TlS (C2): theory against experiment

Band gap
- calculated, hybrid DFT (HSE06): 1.74 eV
- calculated, DFT (r2SCAN): 1.37 eV
- calculated, r2SCAN+rVV10: 1.30 eV
- expt.: 0.9 eV (thermal gap from electrical transport)